When TiYSc2O6 (P4/mmm) is calculated with MACE-MPA-0 (machine-learned potential), the average volume per atom is 13 A^3/atom.

We ran PET-MAD-S 1.6+D3(BJ) (machine-learned potential) on ordered Cd0.5Hg0.5Br2 (P-4m2) ((001) biaxial strain, ε = +0.75%) and found that its average volume per atom is 33 A^3/atom.

We ran PBEsol on Nb2NPO (P2/m) and found that its average volume per atom is 17 A^3/atom.

We ran PBE on Fe2Co (Fmmm) and found that its average volume per atom is 12 A^3/atom.

When Pt2Ir2SiGe3 (Pm) is calculated with PBE, the average volume per atom is 16 A^3/atom.

We ran PBEsol on ScNaCs2Cl6 (P4/mmm) (at 8 gigapascals) and found that its average volume per atom is 23 A^3/atom.

When Pd (Fm-3m) is measured, the volume is 14.71 Å³/atom (diffraction). We ran revPBE on Pd and found that its average volume per atom is 16 A^3/atom.

In the lab, InAs (F-43m) shows a volume of 27.79 Å³/atom (diffraction). When 2H-InAs is calculated with PBE+D4, the average volume per atom is 29 A^3/atom.

When Pb3La5 (P63/mcm) is calculated with r2SCAN, the average volume per atom is 35 A^3/atom.

In experiments on unstrained H2NiO2 (P-3m1), the volume is 7.80 Å³/atom (293 K, diffraction). When beta-H2NiO2 ((0001) biaxial strain, ε = +0.75%) is calculated with LDA+U, the average volume per atom is 7 A^3/atom.

We ran SevenNet-0 (machine-learned potential) on GeSi3O8 (C2/m) (-1.6% biaxial strain in the (001) plane) and found that its average volume per atom is 8 A^3/atom.

We ran MACE-MPA-0 (machine-learned potential) on LaSi6 (P4/nbm) and found that its average volume per atom is 18 A^3/atom.